Calculated properties

Task: estimate the r2SCAN+U result for Cu3Ga2(SeO3)6 (space group P21/c).
Answer: maximum local spin magnetic moment μ_spin within a sphere 0.72 μB, mean spin splitting ⟨ΔE_s⟩ of the filled bands (topmost 1 eV) 0.013 eV, mean spin-splitting energy over the first 1 eV of the unoccupied bands 0.003 eV and energy of the lowest competing magnetic order relative to the lowest altermagnetic order 0.0 meV per magnetic atom

Q: What does r2SCAN give for NaCm(SeO4)2 (space group P-1)?
A: The maximum local spin magnetic moment μ_spin within a sphere is 6.46 μB.

Task: estimate the r2SCAN+rVV10 result for Tl2TcBr2Cl4 (space group I4/mmm).
Answer: maximum local spin magnetic moment μ_spin within a sphere 2.03 μB

Q: What does r2SCAN+U give for Sr3LaV2O8 (space group Amm2)?
A: The maximum local spin magnetic moment μ_spin within a sphere is 1.33 μB.

Task: estimate the r2SCAN result for LaRuF6 (space group Fm-3m).
Answer: maximum local spin magnetic moment μ_spin within a sphere 0.64 μB

Q: What does r2SCAN+U give for InCrF4 (space group C2/c)?
A: The maximum local spin magnetic moment μ_spin within a sphere is 2.39 μB, the mean spin splitting ⟨ΔE_s⟩ of the filled bands (topmost 1 eV) is 0.045 eV, the mean spin-splitting energy over the first 1 eV of the unoccupied bands is 0.039 eV and the energy of the lowest competing magnetic order relative to the lowest altermagnetic order is -0.1 meV per magnetic atom.

Task: estimate the r2SCAN result for FeIrPd (space group P4/nmm).
Answer: maximum local spin magnetic moment μ_spin within a sphere 3.26 μB

Task: estimate the r2SCAN result for Fe2Rh3Ir5 (space group C2/m).
Answer: maximum local spin magnetic moment μ_spin within a sphere 3.24 μB

In experiments on CoCl2 (R-3m), the ordered moment is 3.15 μB (for Co, 4.2 K).
Q: What does r2SCAN+U+rVV10 give for CoCl2 (space group I-43m)?
A: The maximum local spin magnetic moment μ_spin within a sphere is 2.57 μB and the energy of the lowest competing magnetic order relative to the lowest altermagnetic order is -8.4 meV per magnetic atom.

Q: What does r2SCAN give for V2WMn (space group P4/mmm)?
A: The maximum local spin magnetic moment μ_spin within a sphere is 2.82 μB.

Task: estimate the r2SCAN result for MnSiN2 (space group Pna21).
Answer: maximum local spin magnetic moment μ_spin within a sphere 3.87 μB, mean spin splitting ⟨ΔE_s⟩ of the filled bands (topmost 1 eV) 0.024 eV, mean spin-splitting energy over the first 1 eV of the unoccupied bands 0.024 eV and energy of the lowest competing magnetic order relative to the lowest altermagnetic order 34 meV per magnetic atom

Q: What does r2SCAN give for CaLaCo (space group P-3m1)?
A: The maximum local spin magnetic moment μ_spin within a sphere is 1.65 μB.

Q: What does r2SCAN give for TaNbMoFe (space group F-43m)?
A: The maximum local spin magnetic moment μ_spin within a sphere is 1.62 μB.

Experiment gives YMn6Ge6 (P6/mmm) an ordered moment of 1.98 μB (for Mn, 2 K, neutron diffraction).
Task: estimate the r2SCAN result for YMn6Ge6 (space group P6/mmm).
Answer: maximum local spin magnetic moment μ_spin within a sphere 2.46 μB and energy of the lowest competing magnetic order relative to the lowest altermagnetic order -172 meV per magnetic atom

Q: What does r2SCAN+U+rVV10 give for Tl2MoCl6 (space group I4/mmm)?
A: The maximum local spin magnetic moment μ_spin within a sphere is 1.42 μB.

When LaFe2AsN (Cmcm) is measured, the ordered moment is 1.7 μB (for Fe, neutron powder diffraction at 300 K).
Task: estimate the r2SCAN result for LaFe2AsN (space group Cmcm).
Answer: maximum local spin magnetic moment μ_spin within a sphere 2.60 μB and energy of the lowest competing magnetic order relative to the lowest altermagnetic order -27 meV per magnetic atom

Task: estimate the r2SCAN result for Ti2VGa (space group P4/mmm).
Answer: maximum local spin magnetic moment μ_spin within a sphere 1.61 μB

Q: What does r2SCAN+U give for KLiCeBr5 (space group C2/c)?
A: The maximum local spin magnetic moment μ_spin within a sphere is 1.01 μB, the mean spin splitting ⟨ΔE_s⟩ of the filled bands (topmost 1 eV) is 0.000 eV, the mean spin-splitting energy over the first 1 eV of the unoccupied bands is 0.002 eV and the energy of the lowest competing magnetic order relative to the lowest altermagnetic order is 0.0 meV per magnetic atom.

Experiment gives CuSeO3 (monoclinic, P21/c) an ordered moment of 0.73 μB (for Cu, 1.5 K, neutron diffraction).
Task: estimate the r2SCAN+U+rVV10 result for CuSeO3 (space group P21/m).
Answer: maximum local spin magnetic moment μ_spin within a sphere 0.67 μB and energy of the lowest competing magnetic order relative to the lowest altermagnetic order -14 meV per magnetic atom

Task: estimate the r2SCAN+U result for Cs2HgNpBr6 (space group Pmmn).
Answer: maximum local spin magnetic moment μ_spin within a sphere 2.99 μB

Task: estimate the r2SCAN result for Sc3Hf2Co2 (space group C2/m).
Answer: maximum local spin magnetic moment μ_spin within a sphere 0.76 μB

Task: estimate the r2SCAN+rVV10 result for C14H14N2NiO5S2 (space group P-1).
Answer: maximum local spin magnetic moment μ_spin within a sphere 1.64 μB

Task: estimate the r2SCAN result for V6InSi (space group Pm-3).
Answer: maximum local spin magnetic moment μ_spin within a sphere 0.93 μB

Q: What does r2SCAN give for RbEuW2O8 (space group C2/c)?
A: The maximum local spin magnetic moment μ_spin within a sphere is 5.94 μB.